C2Hf4N3Ti (space group R3m), uniaxial strain ∥ [0001]: -1.5% by DFT (r2SCAN) -> V/N 11.5 Å³ per atom
rock-salt strontium monoselenide (space group Fm-3m), at 1 GPa by DFT (r2SCAN) -> V/N 30.3 Å³ per atom; vs observed: SrSe (Fm-3m) at ambient pressure: volume 30.23 Å³/atom (diffraction)